Calculated properties

Cs2Pb2O3 (R-3m) by DD-r²SCANH with spin-orbit coupling → calculated band gap Eg 2.20 eV
BaYCuTe3 (Cmcm) by a calculation of effective masses (r²SCAN on HSE06's structure, without spin-orbit coupling) → hole effective mass in the lightest direction 0.32 mₑ, largest principal effective mass of holes 0.95 mₑ, hole density-of-states effective mass 0.60 mₑ, smallest vertical energy distance from the hole band to the next band near the VB edge 0.05 eV, minimum energy spacing between the highest and second-highest valence bands near the band edge 0.00 eV
Sn₂SbSF₅ (Pm) by HSE → calculated band gap Eg 2.82 eV
ThSbTe (P4/nmm), wavelength: 633, thickness: 10 by GGA-PBE → smallest principal value of ħω_p 1.15 eV, R at 633 nm 38 %, Q_LSP (−ε′/ε″) at 633 nm 0.00, lightness index L* 71, CIELAB a* -3, CIELAB b* -4
CoTe₂ (cobalt ditelluride) (R3̄m) by r²SCAN → r2SCAN square-wire resistivity ρ (w = 8 nm, T = 300 K) 42.5 μΩ-cm
Sr₂PI (R3̄m) by HSE06, on the structure from r²SCAN+rVV10 → optical dielectric constant ε∞ calculated with HSE06 5.04
sodium indium zirconium bromide NaInZrBr₆ (R3), gap: HSE06, wavelength: 589, thickness: 500 by an independent-particle absorption spectrum (r²SCAN, shifted to HSE06's gap) → Abbe number (νd) 4.8
WSe₂ (tungsten(IV) selenide) (P6̄m2) by r²SCAN+D4 → electron band mass 0.64 mₑ
sodium lutetium palladium oxide NaLuPd₆O₈ (Pm3̄) by r²SCAN → formation enthalpy -1.25 eV per atom
lanthanum copper silicide La₂CuSi₃ (P6̄m2) by anisotropic Eliashberg theory in PBEsol → superconducting transition temperature from anisotropic Eliashberg theory 1.2 K
zirconium nitride Zr₆N (P3̄1m) by r²SCAN → total magnetic moment per atom 0.00 Bohr magnetons per atom
Ba2OI2 (Ibam) by r²SCAN+rVV10 → total magnetic moment per atom 0.00 Bohr magnetons per atom
titanium tungsten carbide TiWC₂ (P6₃/mmc) by GGA-PBEsol → e-ph-limited resistivity at room temperature, minimised over current direction 26.97 μΩ-cm, electrical resistivity anisotropy ratio (max/min) 1.38, phonon-limited electrical resistivity at 77 K from the Ziman formula 2.35 μΩ-cm, phonon-limited temperature coefficient of resistivity α (300 K) 0.486 % per K, Drude relaxation time at room temperature 41.8 fs, plasma frequency (PBEsol) 1.99 eV
yttrium palladium telluride Y₅PdTe₄ (Cmcm) by r²SCAN, from the optical spectrum → free-carrier plasma energy 2.99 eV
NO₃Br (bromine mononitrate) (P2₁) by r²SCAN+D4 → atomic volume 17.3 A^3/atom
HgAlS2 (P21/c) by DD-RSH-CAM with spin-orbit coupling → calculated difference between the lowest direct and fundamental band gaps (E_dir − Eg) in DD-RSH-CAM 0.19 eV
LaPtGe2 (Cmcm) by phonons alone in r²SCAN, at 300 K → electron MFP at room temperature 6.5 nm
calcium ruthenium phosphide CaRu₂P₂ (I4/mmm) by linear response in LDA → max. Stoner factor 0.34
AcPaPt2P2 (P-3m1) by r²SCAN → total magnetic moment per atom 0.00 Bohr magnetons per atom
4Hb-TaS2 (P63/mmc) by r²SCAN → flat-surface solar absorptance 63 %, Q_LSP (−ε′/ε″) at 633 nm 0.00, R at 633 nm 28 %, daylight transmittance at a film thickness of 10 nm 63 %
silver indium tin selenide AgInSnSe₄ (Imma), temperature: 300 by Boltzmann equation in PET-MAD, on a structure that the potential relaxed and DFT didn't → orientationally averaged κph at room temperature from the BTE with MLIP force constants 1.30 W/mK, lattice thermal conductivity along the most conductive direction at room temperature from the Boltzmann transport equation with a machine-learned potential 1.52 W/mK, lowest directional lattice thermal conductivity at room temperature from the Boltzmann transport equation with a machine-learning interatomic potential 1.13 W/mK, anisotropy factor κ_lat(max)/κ_lat(min) at room temperature from the BTE with MLIP force constants 1.35, MLIP-BTE average κ_lat at room temperature with no isotope scattering 1.30 W/mK, average phonon broadening relative to mode frequency at room temperature from the BTE with a machine-learning force field 4.5 %; vs lab value: AgInSnSe4 (alloy, I-42d): thermal conductivity 0.47 W/(m K) (295 K)
KBa₂H₂I₃ (I4mm) by r²SCAN → calculated band gap Eg 3.57 eV
copper tin tungsten selenide Cu₆SnWSe₈ (F4̄3m) by r²SCAN → m*_DOS,e 0.12 mₑ, minimum directional electron effective mass 0.14 mₑ, maximum directional electron effective mass 0.14 mₑ, vertical energy gap from the conduction band edge to the next band up 0.99 eV, hole density-of-states effective mass 2.61 mₑ, hole effective mass in the lightest direction 0.95 mₑ
ZrZnIn₂ intermetallic (P4/mmm) by GGA-PBEsol → mass per unit volume 8.23 g/cm3, DOS at the Fermi level 0.27 per eV per atom